## chalcopyrite BeGeN2, +1.6% biaxial strain in (100), no Poisson relaxation
r²SCAN results
calculated lowest direct band-gap energy E_dir: 3.728 eV
lab value: unstrained BeGeN2 (Pmc21): band gap = 4.9 eV (powder, diffuse reflectance)

## Ca6SeS5 [P-62m]
TASK results
calculated lowest direct band-gap energy E_dir: 4.144 eV

## ScInCu2Se3S [P1]
HSE12s results
calculated lowest direct band-gap energy E_dir: 2.157 eV

## SrGeTa2O8 [C2/m], at the lattice parameters of SrGeV2O8
PBEsol+U results
calculated lowest direct band-gap energy E_dir: 4.174 eV

## SrZnCdF6 [P312], -1% biaxial strain in the (0001) plane
MN15 results
calculated lowest direct band-gap energy E_dir: 8.542 eV
energy difference ΔE with respect to the unstrained lattice: 0.497 meV per atom
average in-plane normal stress (+ tensile, − compressive): -0.646 GPa

## KIF2 [P63/mmc], (10-10) plane strained biaxially by -1.5%
HSE06 results
calculated lowest direct band-gap energy E_dir: 3.047 eV
energy difference ΔE with respect to the unstrained lattice: 1.126 meV per atom
average in-plane normal stress (+ tensile, − compressive): -0.456 GPa

## ZnMg5O6 [R32], (0001) plane strained biaxially by +1%
WC results
calculated lowest direct band-gap energy E_dir: 2.605 eV

## Ca5SrO6 [C2/m], (001) plane strained biaxially by -1.5%
HISS results
calculated lowest direct band-gap energy E_dir: 6.313 eV